Formula, Symmetry, Case, Method, Remark, Result, experiment
Cu2NiSn, "F-43m, #216", -, DFT-PBEsol, -, density of states within about 0.2 eV of the Fermi energy 0.369 states/eV per atom; average vF 8.733 10⁵ m/s, -
Si3GeN4SeO, "P1, #1", -, DFT-PBE, -, calculated minimum direct energy gap 3.454 eV, -
In4As3P, "P-43m, #215", -, DFT-HSE06, -, calculated bandgap 0.4 eV, -
GaAl2N3, "Cm, #8", "ordering with Cm symmetry, 50% of pairs unlike", PET-MAD-S 1.6 (machine-learned potential), -, formation energy per atom -1.3 eV/atom, -
NaAuC2N2, "R-3, #148", pressure: 7.5 GPa, r2SCAN+rVV10, -, calculated bandgap 0.5 eV, -
PbSnSeTe, P4/mmm, -, PET-MAD-S 1.6 (machine-learned potential), -, mean atomic volume 31 Å3/atom, -
In4TeSeS2, "P3m1, #156", -, DFT (LDA), -, formation energy per atom -0.5 eV/atom, -
InNbN2Br2, -, sheet, DFT-PBEsol, -, formation energy per atom -0.7 eV/atom, -
LaYAl2O6, P4/mmm, -, MACE-MPA-0 (machine-learned potential), -, mean atomic volume 11 Å3/atom, -
FeScO3, R32, -, rigid-ion Morse (force field), not the ground state, G_Hill 103.1 GPa; VRH Young's modulus 267.6 GPa; single-crystal elastic constant C11 360.6 GPa; single-crystal elastic constant C12 162.3 GPa; single-crystal elastic constant C13 156.3 GPa; single-crystal elastic constant C33 322.8 GPa, -
FePt2, "I4/mmm, #139", -, DFT-r2SCAN, -, density of states within about 0.2 eV of the Fermi energy 0.568 states/eV per atom; average vF 6.164 10⁵ m/s; spin polarisation in the vicinity of the Fermi level -42.21 %; maximum local spin moment 3.334 μB, -
orthorhombic BaF2, Pnma, -, DFT-PBEsol, without LO-TO splitting, highest Γ-point phonon frequency 335 cm⁻¹, "BaF2 (fluorite, Fm-3m): highest zone-centre phonon = 240.9 cm⁻¹ (single crystal, 300 K, Raman spectroscopy)"
Al4SeS3, "P3m1, #156", -, PBE+D3(BJ), -, lowest q = 0 optical phonon frequency ν_opt (minus sign if imaginary) 26.19 cm⁻¹; ⟨ε∞⟩ 6.179; mean long-wavelength refractive index 2.486; birefringence n∥ − n⊥ relative to the optic axis -0.340, -
GaB5N3P3, "P-6m2, #187", pressure: 1 GPa, HSE06@PBE, -, calculated bandgap 0.9 eV, -
AgInAsCl, R3m, -, RPBE, -, calculated bandgap 0.5 eV, -
Ta, "Im-3m, #229", -, TPSS, -, density of states within about 0.2 eV of the Fermi energy 1.311 states/eV per atom; average vF 6.032 10⁵ m/s; G_Hill 77.32 GPa; VRH Young's modulus 206.5 GPa; single-crystal elastic constant C11 290.1 GPa; single-crystal elastic constant C12 168.3 GPa, "shear modulus = 68.65 GPa, Young's modulus = 180 GPa (grade Ta-GS), C11 = 263.9 GPa (bcc, single crystal), C12 = 161 GPa (bcc, single crystal, 298 K)"
Pb3HgVP4, "P-43m, #215", pressure: 6 GPa, DFT-PBEsol, -, unit-cell parameter a 6.029 Å; D_calc 7.556 g/cm3; mean nearest-neighbor separation 2.479 Å; distance from vanadium to the closest atom in its first coordination shell 2.192 Å; maximum distance from V to its first-shell neighbors 2.192 Å; change in cell volume -8.702 %, -
B2 AuMn, -, -, rVV10, not the ground state, mean atomic volume 17 Å3/atom, -
YFe6Al6, "Immm, #71", -, DFT-PBE, -, unit-cell parameter a 4.987 Å; b lattice parameter 8.504 Å; c 8.630 Å, -
cubic perovskite SrNbO3, Pm-3m, -, MACE-MPA-0 (machine-learned potential), -, bulk elastic modulus 172 GPa, -
LaYSc2O6, "I-42m, #121", using the LaYAl2O6 cell parameters, DFT-PBEsol, -, mean nearest-neighbor separation 1.990 Å; average of the 6 shortest interatomic distances from the Sc site 1.932 Å, -
Ag3CuCl2Br2, "R-3m, #166", pressure: 3 GPa, PET-OMAD-S (machine-learned potential), -, mean atomic volume 19 Å3/atom, -
Zn3O4, "Fd-3m, #227", (111)-plane biaxial strain: +2.4%, DFT-PBEsol, -, mean atomic volume 11 Å3/atom, -
PbFCl-type SrFCl, -, (001)-plane biaxial strain: +1.2%, DFT-PBEsol, -, out-of-plane strain ε⊥ for the (001) orientation -1.282 %, -